Calculated properties

PtSnTe [Pca21] by r2SCAN → formation energy -0.6 eV/atom
orthorhombic BaAgRuO5 [Imma, orthorhombic] by r2SCAN → formation energy -1.4 eV/atom
hexagonal EuPt3In2 [P6/mmm, hexagonal] by PBE → formation energy -0.7 eV/atom
Er2HgSb2 [P4/nmm] by r2SCAN → formation energy -1.0 eV/atom
rhombohedral ZnMn4S5 [R3m, rhombohedral] by r2SCAN+rVV10 → formation energy -1.1 eV/atom
orthorhombic NaCuV2O6 [I222, orthorhombic] by PBEsol → formation energy -2.0 eV/atom
orthorhombic W2ReBC [Cmcm, orthorhombic] by r2SCAN → formation energy -0.1 eV/atom
NiAs-type rhodium monotelluride by r2SCAN+rVV10 → formation energy -0.4 eV/atom
KFeNiP2 [P4/nmm] by r2SCAN → formation energy -0.5 eV/atom
monoclinic BeSbF5 [P21, monoclinic] by r2SCAN+rVV10 → formation energy -2.9 eV/atom
tetragonal HfAu [P4/nmm, tetragonal] by PBE → formation energy -0.5 eV/atom
LaCrO3 [R-3c] by r2SCAN+U → formation energy -3.2 eV/atom; vs measured: LaCrO3 (Pnma): formation enthalpy = -1536 kJ/mol (298.15 K, from solid-state cell emf measured at 875-1175 K)
Zr2BeSiSb2 [P-4m2] by r2SCAN → formation energy -0.3 eV/atom
NaCl-type neptunium monobismuthide by PBE → formation energy 0.0 eV/atom
trigonal Mn2CH2 [P-3m1, trigonal] by r2SCAN → formation energy 0.0 eV/atom
rhombohedral Ba2Be2O3Te [R32, rhombohedral] by PBE → formation energy -2.5 eV/atom
orthorhombic CoAsP2 [Immm, orthorhombic] by r2SCAN+rVV10 → formation energy -0.4 eV/atom
hexagonal RbUF4 [P-6, hexagonal] by r2SCAN → formation energy -3.7 eV/atom
BiNiO3 [R3] by r2SCAN → formation energy -1.1 eV/atom
hexagonal Fr3SnBr5 [P63/mcm, hexagonal] by r2SCAN+rVV10 → formation energy -1.6 eV/atom
tetragonal HgBe4Te5 [I-4, tetragonal] by HSE06 → formation energy -0.4 eV/atom
Li4CuTeO6 [C2/m] by r2SCAN → formation energy -1.7 eV/atom
NaGaSeS [Cc] by r2SCAN+rVV10 → formation energy -1.1 eV/atom
triclinic Li4H(NH2)3 [P1, triclinic] by HSE06 → formation energy -0.5 eV/atom
Y3Bi4O8Cl5 [P4mm] by r2SCAN → formation energy -2.3 eV/atom
monoclinic Sr2PI2 [C2/m, monoclinic] by r2SCAN+rVV10 → formation energy -1.7 eV/atom
tetragonal CsH4IF4 [I-42m, tetragonal] by PBE → formation energy -1.6 eV/atom
hexagonal RaPtBi [P-6m2, hexagonal] by r2SCAN+rVV10 → formation energy -0.8 eV/atom
Ba2InBSe5 [Pm] by r2SCAN → formation energy -1.4 eV/atom
hexagonal YCo3Cu2 [P6/mmm, hexagonal] by r2SCAN → formation energy -0.1 eV/atom
orthorhombic Li2SiSe3 [Cmc21, orthorhombic] by PBE → formation energy -0.9 eV/atom
triclinic TaCCl6F2 [P1, triclinic] by r2SCAN+rVV10 → formation energy -1.5 eV/atom